Simulation summary

Task: estimate the MS2 result for L12 NbRh3.
Answer: volume per atom 14.3 Å³ per atom
Experimentally, it has a volume of 14.34 Å³/atom (diffraction).

Q: What does B3LYP give for Ag5IO6 (space group R-3c)?
A: The volume per atom is 14.6 Å³ per atom.
Measurements on it find a volume of 13.63 Å³/atom (diffraction).

Q: What does r2SCAN0 give for LaNiC2 (space group Amm2, orthorhombic)?
A: The volume per atom is 13.8 Å³ per atom.

Task: estimate the PBEsol result for hexagonal InGaO3.
Answer: volume per atom 11.6 Å³ per atom
In experiments on InGaO3 (P63/mmc), the volume is 11.42 Å³/atom (diffraction).

Task: estimate the PBEsol result for pyrite-type PtSb2.
Answer: volume per atom 22.5 Å³ per atom
Experimentally, PtSb2 (Pa-3) has a volume of 22.28 Å³/atom (diffraction).

Q: What does PBE give for tetragonal BiOBr (space group P4/nmm) (remark: it relaxed far from the starting structure)?
A: The volume per atom is 24.6 Å³ per atom.
In the lab, BiOBr (P4/nmm) shows a volume of 20.64 Å³/atom (diffraction).

Q: What does r2SCAN0 give for NbN (space group Fm-3m)?
A: The volume per atom is 10.5 Å³ per atom.
In experiments on NbN (Fm-3m), the volume is 10.57 Å³/atom (diffraction).

Q: What does rev-vdW-DF2 give for As2O5 (space group P212121)?
A: The volume per atom is 12.5 Å³ per atom.
In the lab, it shows a volume of 12.07 Å³/atom (diffraction).

Q: What does revPBE give for rock-salt ZrN (space group Fm-3m, cubic)?
A: The volume per atom is 12.3 Å³ per atom.
In the lab, it shows a volume of 11.99 Å³/atom (diffraction).

Task: estimate the vdW-DF-cx result for Nb2CAs MAX phase (space group P63/mmc).
Answer: volume per atom 14.1 Å³ per atom

Q: What does r2SCAN-L give for Tl2Hg3Te4 (space group C2/c, monoclinic)?
A: The volume per atom is 34.7 Å³ per atom.
As measured, it has a volume of 31.42 Å³/atom (293 K, diffraction).

Q: What does r²SCAN give for rock-salt CrN (space group Fm-3m)?
A: The volume per atom is 8.9 Å³ per atom.
When CrN (Fm-3m) is measured, the volume is 8.92 Å³/atom (diffraction).

Task: estimate the r²SCAN result for hexagonal ReB2.
Answer: volume per atom 9.1 Å³ per atom
Measurements on ReB2 (P63/mmc) find a volume of 9.08 Å³/atom (diffraction).

Q: What does rev-vdW-DF2 give for gray As?
A: The volume per atom is 22.1 Å³ per atom.
When it is measured, the volume is 21.33 Å³/atom (78 K, diffraction).

Task: estimate the revTPSS result for RuGa2 (space group Fddd, orthorhombic).
Answer: volume per atom 13.8 Å³ per atom

Task: estimate the r2SCAN+rVV10 result for Ti5Si3 (space group P63/mcm, hexagonal).
Answer: volume per atom 15.2 Å³ per atom
Experiment gives Ti5Si3 (P63/mcm) a volume of 15.57 Å³/atom (diffraction).